In the lab, ScN (Fm-3m) shows a density of 4.21 g/cm³ (cubic, theoretical density) and a = 4.505 Å (NaCl type). We ran GGA-PBEsol on rock-salt ScN and found that its density is 4.377 g/cm³, its mean distance to the nearest neighbour is 2.236 Å, its lattice constant a is 4.473 Å and its mean distance from the Sc site to its 6 nearest neighbours is 2.236 Å.
In experiments on PbTiO3 (P4mm), the C13 is 70 GPa (tetragonal), the C33 is 70 GPa (single crystal, Brillouin scattering), the C44 is 71 GPa (single crystal, Brillouin scattering) and the Poisson's ratio is 0.2 (tetragonal perovskite). We ran GGA-PBEsol on tetragonal PbTiO3 (space group P4mm, tetragonal) and found that its elastic constant C13 is 75.51 GPa, its elastic constant C33 is 52.12 GPa, its elastic constant C44 is 56.53 GPa, its Poisson's ratio (Hill average) is 0.259, its longitudinal speed of sound in a polycrystal is 4.246 km/s and its transverse speed of sound in a polycrystal is 2.421 km/s.
We ran GGA-PBE on zinc-blende Si0.5Ge0.5 and found that its shear modulus (Hill average) is 55.11 GPa, its Young's modulus (Hill average) is 132.4 GPa, its highest zone-centre vibration of the computed cell is 399.0 cm⁻¹, its energy of mixing from Ge and Si in the Fd-3m structure is 35.37 meV/atom, its Poisson's ratio (Hill average) is 0.202 and its longitudinal speed of sound in a polycrystal is 6.248 km/s.
Experiment gives Pd (Fm-3m) a volume of 14.71 Å³/atom (diffraction). We ran EAM (force field) on Pd and found that its volume is 14.7 Å³ per atom.
We ran LDA on cubic WRe (space group Pm-3m, cubic) (remark: doubtful) and found that its mean Fermi velocity is 6.071 10⁵ m/s.
In the lab, unstrained ZnSe (wurtzite, P63mc) shows a band gap of 2.83 eV (300 K, direct). When ZnSe (at the lattice parameters of ZnS) is calculated with mBJ, the calculated smallest direct gap is 3.434 eV.
We ran PET-OMAD-S+D3(BJ) (machine-learned potential) on defect chalcopyrite ZnAl2Se4 and found that its formation energy is -0.74 eV per atom.
We ran LDA on trigonal TiCu (space group P3m1, trigonal) (remark: doubtful: it relaxed to a cell whose proportions differ from the given one's by over 8%) and found that its density of states within about 0.2 eV of the Fermi level is 0.778 states/eV per atom and its mean Fermi velocity is 2.799 10⁵ m/s.